First-principles data

[r²SCAN+rVV10] RbLuOF2 (Pmma), no spin: calculated smallest direct band-gap energy Eg,dir = 4.34 eV
[hybrid DFT (HSE06)] SrHgF4 (Pmc21): calculated smallest direct band-gap energy Eg,dir = 4.41 eV
[hybrid DFT (HSE06)] Pb3Bi2Te2Se4 (R-3m): calculated smallest direct band-gap energy Eg,dir = 0.74 eV
[hybrid DFT (HSE06)] KTlO (C2/m): calculated smallest direct band-gap energy Eg,dir = 2.48 eV
[hybrid DFT (HSE06)] YBO2Se (Cmc21): calculated smallest direct band-gap energy Eg,dir = 3.84 eV
[hybrid DFT (HSE06)] KLi2P (R-3m): calculated smallest direct band-gap energy Eg,dir = 1.32 eV
[hybrid DFT (HSE06)] alpha-NaAsF6: calculated smallest direct band-gap energy Eg,dir = 8.36 eV
[DFT (r2SCAN)] OsBeSi (Pnma): calculated smallest direct band-gap energy Eg,dir = 0.54 eV
[HSEsol] CsRbAgIBr2 (Pnma): calculated smallest direct band-gap energy Eg,dir = 3.81 eV, calculated band gap with SOC = 3.64 eV, mass per unit volume = 4.43 g cm⁻³, formation energy with respect to competing phases = 3 meV/atom
[hybrid DFT (HSE06)] Na3As-type Li3P: calculated smallest direct band-gap energy Eg,dir = 2.82 eV
[r²SCAN+U] NiRuCl6 (P312): calculated smallest direct band-gap energy Eg,dir = 0.19 eV
[r²SCAN+U] CsVF3 (R-3m): calculated smallest direct band-gap energy Eg,dir = 3.38 eV
[DFT (PBE)] NdAl3(BO3)4 (R32) (remark: 4f levels left out): calculated smallest direct band-gap energy Eg,dir = 5.38 eV
[hybrid DFT (HSE06)] LaTiSbO6 (C2): calculated smallest direct band-gap energy Eg,dir = 4.82 eV
[hybrid DFT (HSE06)] PbAu2O4 (I41/a): calculated smallest direct band-gap energy Eg,dir = 2.17 eV
[HSEsol] tetragonal TlSe: calculated smallest direct band-gap energy Eg,dir = 0.96 eV, mass per unit volume = 8.50 g cm⁻³, formation energy with respect to competing phases = -29 meV/atom [observed: smallest direct gap = 1.05 eV (along c, polarised optical measurement), density = 8.15 g/cm³ (tetragonal)]
[hybrid DFT (HSE06)] La2InSe4Cl (C2/m): calculated smallest direct band-gap energy Eg,dir = 1.44 eV
[DFT (r2SCAN)] Cu2UO2(PO4)2 (C2/m): calculated smallest direct band-gap energy Eg,dir = 1.86 eV
[DFT (r2SCAN)] NaSbN2 (I41/amd): calculated smallest direct band-gap energy Eg,dir = 1.15 eV
[r²SCAN+U] trirutile-type NiSb2O6: calculated smallest direct band-gap energy Eg,dir = 1.97 eV [observed: NiSb2O6 (tetragonal trirutile, P42/mnm): band gap = 3.2 eV (powder, nanostructure, UV-vis absorption)]
[DFT (PBE)] vacancy-ordered double perovskite Cs2SnCl6 (Fm-3m): calculated smallest direct band-gap energy Eg,dir = 2.65 eV [observed: band gap = 3.9 eV (vacancy-ordered double perovskite)]
[hybrid DFT (HSE06)] NaSr4B3N6 (Im-3m): calculated smallest direct band-gap energy Eg,dir = 4.00 eV
[r²SCAN+U] K3FeO4 (Pnma): calculated smallest direct band-gap energy Eg,dir = 0.82 eV
[hybrid DFT (HSE06)] PbHgF6 (R-3): calculated smallest direct band-gap energy Eg,dir = 3.08 eV
[hybrid DFT (HSE06)] K2HgIn2O5 (P-1): calculated smallest direct band-gap energy Eg,dir = 3.10 eV
[r²SCAN+rVV10] TlVF3 (P63/mmc): calculated smallest direct band-gap energy Eg,dir = 1.24 eV
[hybrid DFT (HSE06)] CaCl2 (Fm-3m): calculated smallest direct band-gap energy Eg,dir = 6.29 eV, mass per unit volume = 2.43 g cm⁻³ [observed: CaCl2 (Pnnm): band gap = 10.5 eV (single crystal, XPS and quantum yield); CaCl2 (hydrophilite, Pnnm): density = 2.15 g/cm³]
[hybrid DFT (HSE06)] Pd3S4Br2 (C2/m): calculated smallest direct band-gap energy Eg,dir = 1.59 eV
[hybrid DFT (HSE06)] Y2O3 (Pbcn): calculated smallest direct band-gap energy Eg,dir = 5.96 eV [observed: Y2O3 (Ia-3): band gap = 5.5 eV]
[hybrid DFT (HSE06)] Cs2WO4 (P-3m1): calculated smallest direct band-gap energy Eg,dir = 6.17 eV
[hybrid DFT (HSE06)] YbO (Fm-3m): calculated smallest direct band-gap energy Eg,dir = 1.03 eV, mass per unit volume = 10.83 g cm⁻³ [observed: YbO (Fm-3m): band gap = 0.25 eV (film, optical absorption)]
[hybrid DFT (HSE06)] CsCuCd2Se3 (P42/mmc): calculated smallest direct band-gap energy Eg,dir = 0.82 eV